Calculated properties

(010) anosovite-type Ta3N5 surface, 10.2 Å thin film by RPBE -> theoretical band gap 1.35 eV
(100) monoclinic ordered NaCl0.6Br0.4 surface [No. 12], 18.2 Å thin film by MACE-MPA-0+D3(BJ) (machine-learned potential) -> surface energy 0.39 J/m²
rutile-type CaBr2 [P42/mnm], (001) surface, 11.0 Å film by PBEsol+D3 -> electron affinity 2.11 eV
(010) monoclinic ordered Ga0.5Al0.5Sb surface [No. 8], 5.5 Å thin film by DFT (PBE) -> work function 4.43 eV
body-centered cubic Rb, neutral H in an interstitial position, periodic cell with 32 atoms by WC -> density of states within about 0.4 eV of the Fermi level 0.629 states/eV per atom
(010) monoclinic Al6FeMo surface [No. 12], 7.3 Å thin film by DFT (PBEsol) (remark: doubtful) -> theoretical band gap 0.00 eV
δ′-NbN [No. 194], neutral vacant N site, N-rich environment, 36 atoms per supercell by DFT (PBEsol) -> defect formation energy 3.15 eV
W4Mo3 [I4/mmm], (101) surface, 9.3 Å film by DFT (r2SCAN) -> work function 3.92 eV
orthorhombic KCNS, substitutional O on the N site, substituted fraction x = 1/8 by DFT (r2SCAN) -> lattice constant a 6.713 Å, lattice constant b 6.659 Å, lattice constant c 7.502 Å, mean distance from the doped site to its nearest neighbour 1.223 Å, change in volume per atom -0.042 %
La3ScGe3 [P-6m2], (11-20) surface, 11.7 Å film by PW91 -> work function 3.10 eV
Ga8Te3SeS4, free-standing 2D crystal by WC (remark: doubtful) -> electron affinity 3.81 eV
(11-20) trigonal GaCuSSe surface [No. 156], 7.9 Å thin film by DFT (PBE) -> mean distance to the nearest neighbour 2.333 Å, distance between the film's outermost nuclei 6.900 Å, shortest distance between two atoms 2.283 Å
tetragonal Co4Rh [No. 87] by DFT (PBEsol) (remark: doubtful) -> density of states within about 0.2 eV of the Fermi level 1.294 states/eV per atom, spin polarisation near the Fermi level -52.05 %
(11-20) hexagonal MoHfN2 surface [No. 187], 7.2 Å thin film by DFT (PBEsol) -> mean distance to the nearest neighbour 2.058 Å, distance between the film's outermost nuclei 6.093 Å, shortest distance between two atoms 1.994 Å
B6P [R-3m], S substituting for P, 1 in 4 by DFT (r2SCAN) -> net spin moment of the cell 0.998 μB, largest spin moment on one atom 0.351 μB
cubic Pb3SnSe4 [No. 221] by PBE0 (remark: doubtful: the run may have ended in a false, metastable or unconverged electronic or spin state) -> theoretical band gap 0.00 eV
CdPbSSe [R3m], (11-20) surface, 4.1 Å film by DFT (PBEsol) -> ionization potential 5.13 eV
KCo2In9 [P6/mmm] by DFT (PBEsol) -> lattice constant a 8.700 Å, lattice constant c 4.183 Å, density 7.207 g/cm³, mean distance to the nearest neighbour 2.763 Å, mean distance from Co to its 9 nearest neighbours 2.705 Å [expt.: a = 8.791, c = 4.236 Å (293 K, diffraction)]
(11-20) trigonal ordered LiCl0.5Br0.5 surface [No. 156], 16.0 Å thin film by DFT (PBEsol) -> surface energy 0.19 J/m²
beta-Ge3N4 [No. 176], substitutional C on the N site (site 1 of 2), substituted fraction x = 1/16 by MACE-MPA-0 (machine-learned potential) -> substitution energy 2.33 eV
rhombohedral InTi3O6 [No. 146] by DFT (r2SCAN) (remark: doubtful: it includes the strain energy of another functional's geometry) -> energy of mixing from Ti2O3 and In2O3 in the R-3c structure 78.42 meV/atom
monoclinic GaIn4As2Sb3 [No. 8], neutral vacant In site (site 4 of 4), 30-site supercell, all Δμ = 0 relative to the elemental phases by MACE-MPA-0 (machine-learned potential) -> defect formation energy 1.08 eV
orthorhombic Hg3CdSTe3 [No. 25] by MACE-MPA-0 (machine-learned potential) -> shear modulus (Hill average) 13.51 GPa, Young's modulus (Hill average) 36.10 GPa, Poisson's ratio (Hill average) 0.336, longitudinal speed of sound in a polycrystal 2.832 km/s, transverse speed of sound in a polycrystal 1.408 km/s, elastic Debye temperature 144.7 K
trigonal Se, neutral vacancy, 27-site supercell, all Δμ = 0 relative to the elemental phases by DFT (PBEsol) (remark: doubtful) -> defect formation energy 1.23 eV